We ran PBE+D3(BJ) on NbSSe (P-6m2) (ordered P-6m2 structure with 30% unlike-atom pairs) and found that its V/N is 20 Å^3/atom.
We ran DFT-PBE on TiO2 (Fd-3m) ((001)-plane biaxial strain: +1.5%) and found that its V/N is 25 Å^3/atom. In the lab, unstrained TiO2 (P42/mnm) shows a volume of 10.41 Å³/atom (diffraction).